DFT results

In2GaAl2P5 (space group Cm) was studied in DFT (PBE), where its formation energy per atom equals -0.42 eV atom⁻¹.
Within SCAN, W2MoSe9 (space group P-3m1) (remark: doubtful: it includes the strain energy of another functional's geometry) is found to have a formation energy per atom of 0.29 eV atom⁻¹.
FeCo3B2 (space group Fmm2) was studied in DFT-LDA (remark: doubtful: it includes the strain energy of another functional's geometry), where its formation energy per atom equals -0.35 eV atom⁻¹.
Within PET-OMAD-S (machine-learned potential), HfTa₃Si₄ (space group Pmm2, #25) is found to have a formation energy per atom of -0.39 eV atom⁻¹.
Within DFT (PBEsol), P₂TeSe (space group R3̄m, #166) is found to have a formation energy per atom of 0.21 eV atom⁻¹.
Ge₅Si₃ (space group P3m1, #156) was studied in PET-OMAD-S (machine-learned potential), where its formation energy per atom equals 0.01 eV atom⁻¹.
Within DFT-LDA, η-MgZn2 (space group P63/mmc) (remark: doubtful: it includes the strain energy of another functional's geometry) is found to have a formation energy per atom of -0.12 eV atom⁻¹. In the lab, it shows a formation enthalpy of -32.7 kJ/mol, or -0.113 eV/atom (298 K, tin solution calorimetry).
TiVO4 (space group Pc) was studied in DFT-LDA (remark: doubtful: it includes the strain energy of another functional's geometry), where its formation energy per atom equals -3.05 eV atom⁻¹.